Calculated properties

When zinc-blende InP (F-43m) is calculated with r2SCAN, the Hill-averaged Poisson ratio is 0.274, the theoretical Vickers hardness (H$_v$, empirical model) is 5.259 GPa, the longitudinal acoustic velocity (polycrystalline average) is 4.875 km s⁻¹, the transverse elastic wave velocity in the polycrystal is 2.720 km s⁻¹ and the θ$_D$ from elastic constants is 305.5 K. Experimentally, it has a Poisson's ratio of 0.292 (isotropic average of measured elastic constants), a Vickers hardness of 435 kgf/mm² (sphalerite, square pyramid, H50 load), a longitudinal speed of sound of 5.13 km/s, a transverse speed of sound of 3.103 km/s (zincblende, 300 K, one of two shear modes) and a Debye temperature of 321 K (zincblende, 0 K).

When GaAlO$_3$ (Pm$\bar{3}$m) (using the InAlO$_3$ cell parameters) is calculated with LDA, the Hill-averaged Poisson ratio is 0.319, the longitudinal acoustic velocity (polycrystalline average) is 7.046 km s⁻¹, the transverse elastic wave velocity in the polycrystal is 3.630 km s⁻¹ and the θ$_D$ from elastic constants is 568.5 K.

We ran SCAN on diamond cubic elemental silicon (Fd$\bar{3}$m) and found that its Hill-averaged Poisson ratio is 0.212, its theoretical Vickers hardness (H$_v$, empirical model) is 10.44 GPa, its longitudinal acoustic velocity (polycrystalline average) is 9.001 km s⁻¹, its transverse elastic wave velocity in the polycrystal is 5.439 km s⁻¹ and its θ$_D$ from elastic constants is 659.9 K. Experiment gives it a Poisson's ratio of 0.22 (polycrystal, polysilicon), a Knoop hardness of 1150 kgf/mm², or 11.28 GPa (diamond, 300 K), a longitudinal speed of sound of 9.2 km/s, a transverse speed of sound of 5.33 km/s and a Debye temperature of 630 K (approximate value).

When CdS (cadmium monosulfide) (F$\bar{4}$3m) (using the CdSe cell parameters) is calculated with LDA, the Hill-averaged Poisson ratio is 0.280, the longitudinal acoustic velocity (polycrystalline average) is 3.803 km s⁻¹, the transverse elastic wave velocity in the polycrystal is 2.102 km s⁻¹ and the θ$_D$ from elastic constants is 232.7 K. When unstrained CdS (P63mc) is measured, the longitudinal speed of sound is 4.5 km/s (single crystal, 300 K, piezoelectrically active mode) and the transverse speed of sound is 1.79 km/s. When unstrained CdS (hexagonal, P63mc) is measured, the Poisson's ratio is 0.38 (293 K, polycrystal average from single-crystal data). When unstrained CdS (wurtzite, P63mc) is measured, the Debye temperature is 220 K.

We ran PBE on cubic cesium hexabromostannate(IV) and found that its Hill-averaged Poisson ratio is 0.279, its longitudinal acoustic velocity (polycrystalline average) is 1.998 km s⁻¹, its transverse elastic wave velocity in the polycrystal is 1.106 km s⁻¹ and its θ$_D$ from elastic constants is 108.8 K.

We ran PBE on Li$_2$ZnAl (Fm$\bar{3}$m) and found that its Hill-averaged Poisson ratio is 0.268.

We ran RPBE on Cu2O (Pn-3m) and found that its Hill-averaged Poisson ratio is 0.458, its longitudinal acoustic velocity (polycrystalline average) is 4.518 km s⁻¹, its transverse elastic wave velocity in the polycrystal is 1.264 km s⁻¹ and its θ$_D$ from elastic constants is 178.5 K. As measured, it has a Poisson's ratio of 0.454 (single crystal, ultrasonic), a longitudinal speed of sound of 4.5 km/s (single crystal) and a Debye temperature of 181 K (from elastic constants).

We ran rev-vdW-DF2 on cubic Laves phase LuAl2 (Fd-3m) and found that its Hill-averaged Poisson ratio is 0.203, its longitudinal acoustic velocity (polycrystalline average) is 5.057 km s⁻¹, its transverse elastic wave velocity in the polycrystal is 3.087 km s⁻¹ and its θ$_D$ from elastic constants is 380.2 K. In experiments on it, the Debye temperature is 269 K (MgCu2 type, from Bloch-Grüneisen fit to resistivity, Bloch-Grüneisen resistivity fit).